Formula & Space group & Case & measured & Functional & Remark & Result \\
\hline
TiMo & C2/m, #12 & - & - & r²SCAN & - & atomic volume 16.2 Å3/atom \\
CaMg3H8 & Immm & - & - & PBEsol & - & atomic volume 11.2 Å3/atom \\
YSc3AlN5 & Imm2 & +1.2% biaxial strain in the (010) plane & - & r²SCAN & - & ΔE vs. the undeformed cell 4.202 meV/atom; mean in-plane stress (negative in compression) 4.992 GPa \\
MgCd & P3m1 & +3% biaxial strain in the (0001) plane & - & PBE & doubtful & ΔE vs. the undeformed cell 7.127 meV/atom \\
Ba2TiPbO6 & Fm-3m & - & - & SevenNet-l3i5 (machine-learned potential) & without LO-TO splitting & top zone-centre optical mode 687 cm-1 \\
Ga2TeSe & P63mc, #186 & -1.5% biaxial strain in the (0001) plane & GaTe0.5Se0.5 (alloy, monoclinic, C2/m): band gap 1.8 eV (nanostructure, photoluminescence) & PBE0@PBE & - & calculated electronic band gap 1.75 eV \\
TiMoH & Cm, #8 & - & - & PBEsol & - & atomic volume 11.1 Å3/atom \\
In6GaTe6Se & R3m & +2% biaxial strain in the (0001) plane & - & PBE & - & calculated electronic band gap 0.00 eV \\
ferric oxide & R-3c, #167 & +2% biaxial strain in the (0001) plane & - & MACE-MPA-0 (machine-learned potential) & - & ΔE vs. the undeformed cell 8.345 meV/atom; mean in-plane stress (negative in compression) 6.238 GPa \\
Ba2TiSnO6 & Pmm2, #25 & - & - & PBE & - & atomic volume 14.1 Å3/atom \\
tantalum pentoxide & Pmmn, #59 & at 3 GPa & Ta2O5 (phase not stated) at ambient pressure: density 8.2 g/cm³ (given as specific gravity) & PBE & - & a 3.852 Å; cell parameter along the b axis 13.08 Å; lattice parameter c 3.877 Å; volumetric mass density 7.511 g/cm3; average nearest-neighbour interatomic distance 1.939 Å; longest center-to-vertex distance in the Ta coordination polyhedron 2.215 Å \\
zircon thorium germanate & - & - & - & HSE06 & - & calculated electronic band gap 5.82 eV \\